Calculated properties

Q: What does MACE-MPA-0 (machine-learned potential) give for Y$_{2}$Ti$_{2}$O$_{3}$S$_{3}$ [P-4m2] (at 5 GPa)?
A: The mean atomic volume is 16.5 A^3/atom.

Q: What does PBEsol give for HgMnTe2 [Cm]?
A: The net magnetization is 0.00 μB/atom.

Q: What does PBEsol give for Li3Zn2Bi2 [C2/m]?
A: The D(E) averaged from about 0.2 eV below to about 0.2 eV above E$_{F}$ is 0.255 states/eV per atom.

Task: estimate the PBE result for NiO [Fm-3m] (remark: doubtful).
Answer: bulk modulus 209 GPa
When NiO (Fm-3m) is measured, the bulk modulus is 199 GPa (powder, high-pressure X-ray diffraction).